Calculated properties

Q: What does HSE06+MBD-FI (on r2SCAN+rVV10's structures) give for TaHS2 (space group No. 190) (scheme: MBD-FI, parts: layers)?
A: The exfoliation energy E_exf from HSE06 with the MBD-FI dispersion correction is 13.1 meV Å⁻².

Task: estimate the DFT-r2SCAN result for a (01-13)-oriented surface of Mn2CoAs3 (space group No. 164).
Answer: surface energy σ 1.0 J m⁻²

Q: What does derived from HSE06, and from the study of doping limits (r2SCAN+rVV10, against HSE06's band edges) give for Al16Sb19 (space group R3)?
A: The energy difference between the n-type and p-type doping limits is 0.73 eV.

Task: estimate the r2SCAN+rVV10 result for NH4GeCl3 (space group Pna21).
Answer: shear modulus 5 GPa and tensile modulus 13 GPa

Q: What does r2SCAN+rVV10 give for Cs2Sc4S5 (space group No. 164)?
A: The average volume per atom is 24 Å^3/atom.

Task: estimate the r2SCAN+U result for a (001)-oriented surface of KCu3O4 (space group No. 123).
Answer: surface energy σ 0.3 J m⁻²

Task: estimate the r2SCAN+U+rVV10 result for MnV2F12 (space group No. 148).
Answer: formation enthalpy -2.8 eV/atom

Task: estimate the r2SCAN+U result for CdV2O4(OH)2 (space group No. 62).
Answer: largest site-resolved magnetic moment 0.77 μB, saturation magnetization 0.21 T and E(lowest non-FM order) − E(FM) 1 meV per magnetic atom

Q: What does DFT-r2SCAN give for a (311)-oriented surface of Ge53Te (space group No. 216)?
A: The surface energy σ is 1.0 J m⁻².

Task: estimate the DFT-r2SCAN result for a (100)-oriented surface of Zr2Nb3AlGeSi2 (space group No. 4).
Answer: non-dissociative CH4 adsorption energy with the r2SCAN functional -0.14 eV

Task: estimate the DFT-r2SCAN result for Dy3Ni6Si2 (space group No. 229) (remark: 4f moments left out).
Answer: net magnetization 0.0 μB per atom

Q: What does DFT-HSE06 give for La2UO6 (space group No. 70)?
A: The net magnetization is 0.0 μB per atom.

Task: estimate the DFT-r2SCAN result for Cd4TaNb3O14 (space group No. 166).
Answer: formation enthalpy -2.4 eV/atom

Task: estimate the r2SCAN+U result for FeSbO3 (space group No. 148).
Answer: crystal density 4.69 g/cm^3 and ΔE vs. competing phases 31 meV/atom

Q: What does DFT-r2SCAN give for ScNbFeAl3 (space group No. 164)?
A: The average formation energy E_f for a vacancy set is 2.09 eV.

Task: estimate the DFT-r2SCAN result for Co10Pt20BP4 (space group No. 83).
Answer: net magnetization 0.7 μB per atom

Task: estimate the DFT (LDA) result for the He interstitial in Sc5Pd4Pt5ZnSn4 (space group No. 82).
Answer: He–host binding energy for a single guest atom -0.73 eV, relaxation volume of one He interstitial 2.7 Å³ and ΔM_tot of the cell on adding one He atom 0.00 μB

Task: estimate the DFT-r2SCAN result for the (110) surface of Zr3Pt4As4 (space group P-43m).
Answer: workfunction 4.2 eV

Q: What does the study of doping limits (r2SCAN+rVV10, against HSE06's band edges) give for boron monoarsenide (space group No. 186)?
A: The n-type doping limit below the CBM is -0.05 eV and the p-type Fermi level limit above E_v is -1.02 eV.

Task: estimate the TASK result for MgThO3 (space group No. 62).
Answer: calculated smallest vertical gap minus fundamental gap at the TASK level 0.04 eV

Q: What does DFT-HSE06 give for LiAgGa2O4 (space group P63/mmc)?
A: The calculated band gap is 3.0 eV.

Task: estimate the HSEsol result for Cd3SnAsPSe2 (space group Pmm2).
Answer: average volume per atom 27 Å^3/atom

Task: estimate the r2SCAN+rVV10 result for Ba3TaF11 (space group No. 69).
Answer: crystal density 5.52 g/cm^3, ΔE vs. competing phases 19 meV/atom and cohesion energy 5.63 eV/atom

Task: estimate the r2SCAN+rVV10 result for ZrRh2SnSb2 (space group No. 115).
Answer: average volume per atom 21 Å^3/atom

Task: estimate the r2SCAN+rVV10 result for Cu4Nb4Mo3Se14 (space group R-3).
Answer: bulk modulus B 77 GPa

Experimentally, Mg2SiO4 (Imma) has a volume of 9.62 Å³/atom (diffraction).
Task: estimate the DFT-r2SCAN result for wadsleyite (dimagnesium silicate) (space group No. 74).
Answer: average volume per atom 10 Å^3/atom

Q: What does DFT-r2SCAN give for CsMg4Ga5Te12 (space group No. 1)?
A: The average volume per atom is 34 Å^3/atom.

Task: estimate the r2SCAN+U+rVV10 result for Fe2Cr3O12 (space group C2/c).
Answer: crystal density 3.05 g/cm^3 and ΔE vs. competing phases 99 meV/atom

Q: What does DFT-r2SCAN give for TaAsO5 (space group Ama2)?
A: The r2SCAN-calculated ε_inf is 3.55.

Task: estimate the DFT-r2SCAN result for Dy3Ni3Cu (space group Cmcm) (remark: 4f moments left out).
Answer: net magnetization 0.0 μB per atom

Q: What does DFT-r2SCAN give for K2Cu2HfTe4 (space group No. 12)?
A: The shear modulus is 19 GPa and the tensile modulus is 47 GPa.

Task: estimate the r2SCAN+U+rVV10 result for the (100) surface of VBO4 (space group I-4).
Answer: IP 9.0 eV